Within PBEsol+DMFT, the point defect Fe_V in 1T-VS₂ (x_Fe = 25%) is found to have a largest paramagnetic-state d-shell local moment at long times of 0.278 Bohr magnetons and a maximum instantaneous local moment of a d shell of 1.799 Bohr magnetons. Within vdW-DF2, monoclinic ordered Mg₀.₅Zn₀.₅Si₀.₅Ge₀.₅O₃ in Cm, #8 is found to have a formation enthalpy of -2.11 eV per atom. Within rVV10, rhombohedral As1 Ca1 Cl1 Zn1 in R3̄m, #166 is found to have a lowest zone-centre optic mode frequency (negative when imaginary) of 38.12 cm⁻¹. a trigonal Ac1 O6 Sc1 Te1(112̄0) slab in P312, #149 (8.0 Å thick) was studied in r2SCAN+rVV10, where its γ_surf equals 1.52 J/m2. The point defect V_Ir⁰ (next to 12 Ir) in cubic Ir7 Pt1 in Fm3̄m, #225 (supercell of 32 atoms, under iridium-rich conditions) was studied in DFT-HSE06 (remark: doubtful: it includes the strain energy of another functional's geometry), where its defect formation energy equals 2.26 eV. tetragonal Pd2 Pt9 Sb1 in P4/mmm, #123 was studied in r2SCAN-L, where its mean density of states in a window of roughly ±0.4 eV centred on EF equals 1.210 states/eV per atom. orthorhombic Mg1 Sb2 Sr2 in Cmc2₁, #36 was studied in SevenNet-0 (machine-learned potential), where its volume equals 34.7 Å3/atom. Within DFT (LDA), a hexagonal ordered ScTe₀.₅Se₀.₅(112̄0) slab in P6₃/mmc, #194 (9.7 Å thick) is found to have a mean density of states in a window of roughly ±0.4 eV centred on EF of 0.745 states/eV per atom. A neutral O vacancy (next to 1 Li and 2 Ti) in LiScTi2O6 in Pmc21 (40-atom cell) was studied in DD-r2SCANH, where its calculated largest gap near EF equals 3.567 eV and its calculated HOMO-LUMO gap equals 1.820 eV. monoclinic H2 O3 V1 in C2/c, #15 was studied in DFT-PBEsol, where its highest spin magnetic moment among all atomic sites equals 1.145 Bohr magnetons. Within r2SCAN+D3(BJ), a two-dimensional (2D) nanosheet of monoclinic Al1 P1 S4 in C2/m, #12 (1 ML) is found to have a conduction band minimum below the vacuum level of 3.93 eV. Within DFT-PBEsol, Cu2ZnGeSe4 in Fmm2 is found to have a volume of 21.5 Å3/atom. In experiments on Cu2ZnGeSe4 (I-42m), the volume is 21.73 Å³/atom (diffraction).